First-principles data

Formula  Space group  System  Functional  Remark  Result  measured
SiC2N4  Pn-3m  Re_Si, 1-in-8 replacement  PBEsol  -  a 6.723 Å; doped-site bond distance d_avg, averaged over the 4 nearest neighbours 1.871 Å; ΔV/V (per-atom volumes) 2.481 %  -
Mg4CdTe5  R3m  (11-20) face, film thickness 6.8 Å  PBEsol  -  surface energy γ 0.37 J/m²  -
Na2MoWIn4F12  I4/mmm  -  HSE06  doubtful: a missing or small moment may come from starting with too little spin, or none  largest atomic spin magnetic moment 2.573 μ_B  -
LiBa2AlS4  P2_1/m  P_S (site 1 of 3), 1-in-16 replacement  B3PW91  -  theoretical E_LUMO − E_HOMO 1.867 eV; net spin magnetic moment per cell 1 μ_B; largest atomic spin magnetic moment 0.329 μ_B  -
BaSrGe3  Cmcm  (100) face, film thickness 9.7 Å  PBEsol  -  WF 3.19 eV  -
A-type Y2O3  P-3m1  W substituting for Y, 1 in 18  r²SCAN+rVV10  -  net spin magnetic moment per cell 3 μ_B; largest atomic spin magnetic moment 1.509 μ_B  -
Al3As2Sb  Pmn2_1  -  PBEsol  without LO-TO splitting  highest optical phonon frequency at Γ 367 cm⁻¹  -
rock-salt CrN  Fm-3m  -  r2SCAN  not the ground state  average DOS within approximately ±0.4 eV of the Fermi level 0.485 states/eV per atom; spin polarisation near the Fermi level 84.81 %; largest atomic spin magnetic moment 2.620 μ_B  ordered moment 2.4 μB (for Cr, in the orthorhombic phase below the Néel point, by neutron diffraction)
BaZn  P6_3/mmc  (10-10) face, film thickness 12.0 Å  HISS  -  theoretical band gap 0.00 eV  -
K2PbHfSe4  P2/m  neutral V_Hf, 32-site supercell, all Δμ = 0 relative to the elemental phases  SCAN+rVV10  doubtful: it includes the strain energy of another functional's geometry  energy of formation 6.58 eV  -
Sc2Bi3SbTe9  Cm  Zr_Bi (site 1 of 3), 11.1% Zr substitution  LDA  -  theoretical maximum gap around the Fermi energy 0.785 eV; theoretical E_LUMO − E_HOMO 0.023 eV  -
SnSi8C  R3m  (11-20) face, film thickness 7.5 Å  HISS  -  valence band maximum below the vacuum level 5.40 eV  -
Ti2MoGa2  P4/mbm  -  r2SCAN  -  a 6.769 Å; c 3.416 Å  -
Ba4Au3Al  Pmm2  neutral V_Ba (site 3 of 4), 32-site supercell, all Δμ = 0 relative to the elemental phases  HSE06  doubtful: it includes the strain energy of another functional's geometry  energy of formation 1.45 eV  -
V12Al3Sn  Fm-3  -  optB88-vdW  -  theoretical band gap 0.00 eV  -
LuCuCoAs2  F222  -  SOGGA  -  average DOS within approximately ±0.4 eV of the Fermi level 0.518 states/eV per atom  -